Computed values

Crystal & Space group & Case & Method & Remark & Calculated bandgap energy [eV] & observed \\
\hline
Hg$_{4}$S$_{2}$TeSe & P$\bar{4}$m2, #115 & - & B3LYP & - & 0.00 & - \\
Li$_{2}$SnN$_{2}$ & P$\bar{3}$m1, #164 & - & GW (G₀W₀@PBEsol) & - & 2.97 & - \\
gaspéite (nickel(II) carbonate) & - & - & DFT (LDA) & - & 1.14 & - \\
FeAs$_{4}$ & C2/c, #15 & (100) plane strained biaxially by +1.5% & PW91 & doubtful: the gap is so narrow that the bands may be crossed or inverted & 0.14 & - \\
gallium sesquisulfide (Ga$_{2}$S$_{3}$) & P$\bar{3}$m1, #164 & fixed In$_{2}$S$_{3}$ cell & DFT (r2SCAN) & - & 0.20 & unstrained Ga2S3 (α, monoclinic, Cc): optical gap = 3.44 eV \\
2H-gallium(III) phosphide & - & (0001) plane strained biaxially by +3% & PBE+D2 & - & 0.82 & GaP (wurtzite, P63mc): band gap = 2.13 eV (nanostructure, 4 K) \\
In2GaPAs2 & Imm2 & - & DFT (LDA) & doubtful: so small a gap may close between the k-points & 0.03 & - \\
chalcopyrite CuInSe2 & I-42d & - & hybrid DFT (HSE06) & - & 0.64 & band gap = 1.02 eV (chalcopyrite, approximate) \\